First-principles data

In the lab, Cd2ZnSe3 (alloy, P63mc) shows a band gap of 1.99 eV (295 K, photoluminescence). At the HISS level, Cd2ZnSe3 in P31m shows a computed VBM–CBM gap of 2.10 eV.
At the HSE06 level, the (010) surface of CdHg4SSe4 in Imm2 (6.5 Å film) shows a computed VBM–CBM gap of 1.36 eV.